Cs4Zr9N12 [P-1]; r²SCAN+rVV10; net magnetic moment μ: 0.00 μB/atom
Ca₅InGe₉O₂₄ [Cm, No. 8]; hybrid DFT (HSE06); net magnetic moment μ: 0.00 μB/atom
Nb₆O [P4₂/mnm, No. 136]; DFT (r2SCAN); compression modulus: 196 GPa
Ga₇TcSi₈O₂₈ [P1, No. 1]; DFT (r2SCAN); volume per atom: 10.9 Å³/atom
wolframite-type ZnWO₄; r²SCAN+rVV10; volume per atom: 10.8 Å³/atom [experiment: volume = 11.03 Å³/atom (diffraction)]
NiPt [Pmma, No. 51]; DFT (r2SCAN); formation enthalpy: -0.09 eV per atom [experiment: NiPt (P4/mmm): formation enthalpy = -19 kJ/mol, or -0.096 eV/atom (298 K, calorimetry)]
BaCaHfO₄ [Pnma, No. 62]; a calculation of effective masses (r²SCAN on HSE06's structure, without spin-orbit coupling); electron DOS mass: 0.61 m₀; hole DOS mass: 6.68 m₀; average hole effective mass: 4.61 m₀; minimum energy separation to the next conduction band for states near the CBM: 0.00 eV; minimum directional electron effective mass: 0.49 m₀; maximum directional electron effective mass: 0.93 m₀
ordered PbZr₀.₂Ti₀.₈O₃ [Cmm2, No. 35]; DD-RSH-CAM with spin-orbit coupling; calculated energy band gap: 3.76 eV
BaTb2O4 [C2/m]; DFT (r2SCAN); compression modulus: 115 GPa
CaPbAl₄Si₄O₁₆ [P3̄, No. 147]; r²SCAN+rVV10; average surface energy γ_avg of the Wulff particle: 0.87 J/m^2; percentage of total facet area from the dominant form in the equilibrium morphology: 53 %; flatness of the Wulff construction: 1.79; Wulff shape elongation: 1; sphericity of the equilibrium crystal shape: 0.83; 5 nm particle formation energy: -2.994 eV per atom
FeNiPt₂ [P4/mmm, No. 123]; DFT (r2SCAN); modulus of elasticity in shear: 104 GPa; modulus of elasticity: 272 GPa
In7AsP6 [Cmc21]; r²SCAN+rVV10; volume per atom: 25.8 Å³/atom
Ag2HgSnS4 [I-42m]; DFT (r2SCAN); volume per atom: 24.7 Å³/atom
AcZrO₂N [Pnma, No. 62]; DFT-PBEsol; modulus of elasticity in shear: 96 GPa; modulus of elasticity: 244 GPa
CaAl [Pnma, No. 62]; DFT (r2SCAN); volume per atom: 28.5 Å³/atom
LaY₂Al₃O₉ [Pnma, No. 62]; hybrid DFT (HSE06); calculated energy band gap: 6.62 eV
CmBN₂ [R3̄c, No. 167]; DFT (r2SCAN); crystal density: 9.95 g cm⁻³; formation energy ΔEcp relative to the most competing phases: -4 meV per atom; cohesive energy Ec: 6.37 eV per atom
Na2Ge2O3 [I213]; DFT (r2SCAN); modulus of elasticity in shear: 28 GPa; modulus of elasticity: 68 GPa
Ca₁₆Hf₁₅PoO₄₈ [P1̄, No. 2]; PBE0; net magnetic moment μ: 0.00 μB/atom
HfPo₄Te (010) surface [Cmcm, No. 63], slab: large; RPBE; OH adsorption energy (RPBE): 0.96 eV; OOH adsorption energy (RPBE): 4.67 eV; DFT-RPBE adsorption energy of OH relative to that of OOH: -3.71 eV
BaSrZnTeO6 [P4/nmm]; r²SCAN+rVV10; formation enthalpy: -2.30 eV per atom
ordered Ba₀.₅Sr₀.₅TiO₃ (112̄0) surface [R3m, No. 160]; DFT (r2SCAN) (remark: may be polar); specific surface energy: 3.60 J/m^2
KZr₁₄S₁₂ [Cmmm, No. 65]; DFT (r2SCAN); crystal density: 5.14 g cm⁻³; formation energy ΔEcp relative to the most competing phases: 62 meV per atom; cohesive energy Ec: 5.89 eV per atom; DOS at the Fermi level: 0.29 per eV per atom
Ir₂TiAl [I4/mmm, No. 139]; DFT (r2SCAN); volume per atom: 14.3 Å³/atom